Calculated properties

Pb2Ge2Se2STe3 [Cm]
functional: DFT-LDA
mean distance from Se to its nearest neighbour: 2.711 Å
mean distance from S to its nearest neighbour: 2.276 Å

Y2TaNbO8 [C2], neutral Y vacancy (site 1 of 2), 24-atom cell
functional: r²SCAN
net spin moment of the cell: 3 μB
largest spin moment on one atom: 0.568 μB

TiSnSrBaO6 [No. 47]
functional: GGA-PBE
remark: doubtful: it includes the strain energy of another functional's geometry
energy of formation: -2.6 eV per atom

In4ScAlN6 [P3m1]
functional: r²SCAN
energy of formation: -0.6 eV per atom

AuLiGa [F-43m], (110) surface, 19.1 Å film
functional: PBE+D3(BJ)
work function: 3.4 eV

CuNiCo [No. 12]
functional: GGA-PBEsol
density of states within about 0.2 eV of the Fermi level: 0.910 states/eV per atom
spin polarisation near the Fermi level: -64.28 %
largest spin moment on one atom: 1.730 μB

calcium selenite(110) slab [No. 62], 7.8 Å thick film
functional: GGA-PBE
electron affinity: 2.0 eV

Hg3CdBr8 [No. 25]
functional: PBE+D3(BJ)
hole mass (harmonic mean over directions): 0.662 m_e

Ru2FeMn3As3 [No. 38]
functional: SevenNet-l3i5 (machine-learned potential)
remark: doubtful: the cell and its end members may not have kept one structure
energy of mixing from MnFeAs and MnRuAs in the P-62m structure: -9.609 meV/atom

GaInNSb [No. 156]
functional: PET-OMat-S (machine-learned potential)
energy of formation: 0.1 eV per atom

C [Fd-3m], (110) surface, 3.8 Å film, hydrogen-capped
functional: r²SCAN
electron affinity: 0.7 eV

ZnMg2O3 [No. 164]
functional: DFT-LDA
lattice constant a: 2.957 Å
lattice constant c: 14.47 Å

AuPd(001) slab [No. 10], 18.4 Å thick film
functional: GGA-PBEsol
work function: 5.4 eV

Ru2YSi2 [No. 139]
functional: r²SCAN
energy of formation: -1.0 eV per atom

Pt2MoSi3 [No. 26], Zn_Si center (next to 2 Mo, 4 Pt and 2 Si), 1 out of 12
functional: GGA-PBEsol
density of states within about 0.4 eV of the Fermi level: 0.222 states/eV per atom

K3LiNb4O12 [R3m]
functional: GGA-PBEsol
density: 4.495 g/cm³
mean distance to the nearest neighbour: 2.029 Å
lattice constant a: 5.622 Å
lattice constant c: 27.85 Å
mean distance from Li to its 6 nearest neighbours: 2.486 Å
mean distance from K to its 6 nearest neighbours: 2.775 Å

AuTlP2 [No. 160]
functional: GGA-PBEsol
volume: 24 Å³ per atom

TiZr2Se6 [No. 12], Ta_Zr center, 1 out of 6
functional: r2SCAN+D3(BJ)
lattice constant a: 13.82 Å
lattice constant b: 3.675 Å
lattice constant c: 8.824 Å
mean distance from the doped site to its 6 nearest neighbours: 2.592 Å
change in volume per atom: -1.771 %

cubic Laves phase Ni2Zr, Ti_Zr center, 12.5% Ti-doped
functional: GGA-PBEsol
density of states within about 0.4 eV of the Fermi level: 1.050 states/eV per atom

Pb5SeTe4 [No. 69], Ga_Pb center (next to 4 Se and 2 Te), 1 out of 15
functional: GGA-PBE
lattice constant a: 6.434 Å
lattice constant b: 6.538 Å
lattice constant c: 32.36 Å
mean distance from the doped site to its 6 nearest neighbours: 3.189 Å
change in volume per atom: -0.960 %

BaSr3F8 [C2/m]
functional: SevenNet-l3i5+D3(BJ) (machine-learned potential)
shear modulus (Hill average): 29.78 GPa
Young's modulus (Hill average): 78.11 GPa
Poisson's ratio (Hill average): 0.311

ilmenite-type NiMnO3 [No. 148]
functional: WC
remark: not the ground state
largest spin moment on one atom: 2.576 μB
measured: ordered moment 2.2 μB (for Mn, neutron diffraction)

Al4CuRh [No. 97]
functional: GGA-PBE
lattice constant a: 6.030 Å
lattice constant c: 5.052 Å

In4GaAs2Sb3 [R3m], (11-20) surface, 6.8 Å film
functional: revPBE+D3(BJ)
calculated smallest direct gap: 0.672 eV

CaCO, (100) film, ≈9 Å thick, C → Ge substitution at the outermost C sites
functional: DFT-LDA
density of states within about 0.2 eV of the Fermi level: 0.477 states/eV per atom

lead monoselenide [No. 63], sheet, 1L
functional: DFT-LDA
ionization potential: 4.7 eV

rock salt hafnium(IV) carbide
functional: vdW-DF2
density of states within about 0.2 eV of the Fermi level: 0.136 states/eV per atom

orthorhombic germanium(II) sulfide [No. 62], sheet, 4-layer-thick film
functional: rev-vdW-DF2
ionization potential: 5.1 eV
measured: GeS (orthorhombic layered, Pnma): ionisation energy 5.74 eV (XPS)

Zn3HgSe4 [No. 8]
functional: GGA-PBE
volume: 25 Å³ per atom

TiHf3C4 [No. 166], N_C center (next to 3 Hf and 3 Ti), 1 out of 16
functional: GGA-PBE
lattice constant a: 3.239 Å
lattice constant c: 31.61 Å
mean distance from the doped site to its 6 nearest neighbours: 2.274 Å
change in volume per atom: -0.385 %

Cd3SSe2 [Cm], neutral Cd vacancy (site 1 of 6), 36-atom cell
functional: HSE
calculated widest gap near the Fermi level: 1.347 eV
largest spin moment on one atom: 0.269 μB

SiGe [No. 160], neutral Ge_Si center (next to 1 Ge and 3 Si), Si-rich limit, 32-atom supercell under +0.5% (0001) biaxial strain ({111} of the parent cubic lattice)
functional: GGA-PBEsol
defect formation energy: 0.0 eV